Calculated properties

crystal & space group & case & experiment & theory & result \\
\hline
rhombohedral Bi2TeSe2 & R3m & - & Bi2TeSe2 (alloy, R-3m): band gap 0.25 eV (ARPES at 10-80 K) & GW (G₀W₀@r²SCAN) & calculated direct band gap 0.83 eV; quasi-particle pole strength at the valence band top 0.76; renormalisation factor Z at the conduction-band minimum 0.79 \\
orthorhombic BaSrCaWO6 & P222 & - & - & r²SCAN shifted to the HSE06 gap & n_∞ 2.03; optical dielectric constant 4.11; refractive index n (λ = 589 nm) 2.08; long-wavelength refractive-index anisotropy 0.005; refractive-index anisotropy at 589 nm 0.006; Abbe number 28 \\
monoclinic BaSb2B4O12 & C2/c & - & - & r²SCAN & elastic constant C44 55.5 GPa; elastic constant C55 55.5 GPa; elastic constant C66 71.9 GPa; elastic constant C15 28.6 GPa; elastic constant C25 -7.0 GPa; elastic constant C35 -22.2 GPa \\
monoclinic Ho2CuB4O10 & P21/c & - & - & r²SCAN & elastic constant C44 128 GPa; elastic constant C55 117 GPa; elastic constant C66 103 GPa; elastic constant C15 -10.8 GPa; elastic constant C25 -3.0 GPa; elastic constant C35 1.1 GPa \\
rhombohedral La8As5S3 & R-3m & - & - & r²SCAN+rVV10 & La–As nearest-neighbor distance 3.03 Å; La–S nearest-neighbor distance 3.03 Å \\
Ba2Ag5Ga4 & C2/m & - & - & r²SCAN & n(Ba 5p) per atom summed over filled states 6.0; E_F-referenced center of mass of the occupied Ba 5p partial DOS -14.10 eV; n(Ag 4d) per atom summed over filled states 9.8; E_F-referenced center of mass of the occupied Ag 4d partial DOS -5.10 eV; n(Ga 4s) per atom summed over filled states 1.3; E_F-referenced center of mass of the occupied Ga 4s partial DOS -6.65 eV \\
hexagonal ScMg15 & P-6m2 & - & - & r²SCAN & n(Sc 3d) per atom summed over filled states 2.3; E_F-referenced center of mass of the occupied Sc 3d partial DOS -0.92 eV \\
monoclinic Ba3EuPa2O9 & C2 & Mössbauer hyperfine parameters of 151Eu & - & r²SCAN & Eu isomer shift relative to EuF3 -9.0 mm/s; Eu quadrupole interaction eQV_zz -9.39 mm/s; zz component of the Eu electric-field-gradient tensor in its principal axis system -7.47 ×10²¹ V/m²; EFG asymmetry (Eu) 0.83 \\
La9B3C6Br5 & Pmmn & - & - & r²SCAN & La 5d partial density of states at the Fermi level per eV per La atom 0.62; La 4f partial density of states at the Fermi level per eV per La atom 0.12; B 2p partial density of states at the Fermi level per eV per B atom 0.22; C 2p partial density of states at the Fermi level per eV per C atom 0.12; Br 4p partial density of states at the Fermi level per eV per Br atom 0.023 \\
hexagonal LuHPo & P-6m2 & - & - & r²SCAN & average Bader charge of Lu 1.77 e; average Bader charge of H -0.67 e; average Bader charge of Po -1.09 e \\
LaPd4In2Ga & R-3m & - & - & r²SCAN & imaginary part of the dielectric constant due to interband transitions at 3 eV 8.8; imaginary part of the dielectric constant due to interband transitions at 5 eV 5.6 \\
tetragonal Fr2NpO4 & I4/mmm & - & - & HSE & calculated direct band gap 3.31 eV \\
rhombohedral Ba2Pd6AlP & R-3m & - & - & r²SCAN & ⟨V_Bader⟩(Ba) 26.1 Å3; ⟨V_Bader⟩(Pd) 22.5 Å3; ⟨V_Bader⟩(Al) 8.1 Å3; ⟨V_Bader⟩(P) 16.1 Å3 \\
rhombohedral Fe2Sn(PO4)3 & R-3c & - & - & r²SCAN+U & electron effective mass 2.70 m0 \\
monoclinic MnAl2I2Br6 & C2/m & - & - & r²SCAN+U+rVV10 shifted to the HSE06 gap & n_∞ 1.87; optical dielectric constant 3.48; refractive index n (λ = 589 nm) 1.91; long-wavelength refractive-index anisotropy 0.094; refractive-index anisotropy at 589 nm 0.108; Abbe number 28 \\
La4Zn5Ge6 & Cmc21 & - & - & r²SCAN & average Bader charge of La 1.48 e; average Bader charge of Zn 0.12 e; average Bader charge of Ge -1.09 e \\